Computed values

When cadmium zirconate in R3c (+1% biaxial (10-10) strain at constant perpendicular cell length) is calculated with GGA-PBEsol (remark: doubtful), the energy relative to the unstrained cell is 2.744 meV/atom.
When ScVSi2 in Pmc21 (+4.5% uniaxial strain along [001], other dimensions held) is calculated with GGA-PBEsol, the theoretical band gap is 0.00 eV.
We ran GLLB-SC on 2H-tungsten diselenide in P63/mmc (-1% biaxial strain parallel to (0001)) and found that its theoretical band gap is 1.37 eV. In the lab, unstrained WSe2 (2H, P63/mmc) shows a band gap of 1.2 eV.
When MoIr in R-3m (+4.5% biaxial strain in the (0001) plane) is calculated with SevenNet-0 (machine-learned potential), the volume is 15.9 Å³ per atom. Experiment gives unstrained MoIr (Pmma) a volume of 14.64 Å³/atom (diffraction).
When IrAl5 in R-3c (-0.8% biaxial strain in the (0001) plane) is calculated with GGA-PBEsol, the density of states within about 0.4 eV of the Fermi level is 0.396 states/eV per atom, the energy relative to the unstrained cell is 1.552 meV/atom and the mean in-plane stress, positive in tension is -2.150 GPa.
We ran AM05 on Mg2SiGeO6 in Cm and found that its volume is 10.7 Å³ per atom.
When PdNi in Pmmn (ferromagnetic (010) planes stacked antiferromagnetically) is calculated with r²SCAN (remark: doubtful: it includes the strain energy of another functional's geometry), the energy relative to the ferromagnetic start is 80.33 meV per Ni atom.
When Ag3Bi2AsSe6 in P-3m1 is calculated with GGA-PBE, the volume is 24.1 Å³ per atom.
When K2Mg2PSb in P3m1 is calculated with GGA-PBE, the density is 2.171 g/cm³, the mean distance to the nearest neighbour is 2.926 Å, the lattice constant a is 4.627 Å, the lattice constant c is 11.53 Å and the mean distance from the Mg site to its 3 nearest neighbours is 2.689 Å.
We ran GGA-PBE on Pt3Zn3AlGe in Amm2 and found that its volume is 15.2 Å³ per atom.
When GeIn3SbS7 in P3m1 is calculated with rVV10, the theoretical smallest direct gap is 0.811 eV.
When GeBiSbS4 in I-4m2 is calculated with GGA-PBEsol, the volume is 23.1 Å³ per atom.
When HfZr2TaSi4 in Pmm2 is calculated with GGA-PBEsol, the energy of formation is -0.51 eV per atom.
When anti-Ruddlesden-Popper Ca4Sb2O (-1% biaxial strain parallel to (001)) is calculated with GGA-PBEsol, the lattice constant a is 4.603 Å, the lattice constant c is 16.24 Å, the density is 4.054 g/cm³, the mean distance to the nearest neighbour is 2.658 Å, the shortest distance from Sb to its first shell of neighbours is 3.162 Å and the longest distance from Sb to its first shell of neighbours is 3.282 Å. Experiment gives unstrained Ca4Sb2O (I4/mmm) a = 4.677 Å.
When ordered RuCl2.5Br0.5 in Amm2 (+3% biaxial strain parallel to (001)) is calculated with PBE+D3(BJ), the volume is 24.1 Å³ per atom.
We ran GGA-PBEsol on orthorhombic magnesium silicon nitride in Pna21 (+1.2% strain applied along the [010] axis) and found that its energy relative to the unstrained cell is 0.975 meV/atom and its uniaxial stress, positive in tension is 2.458 GPa.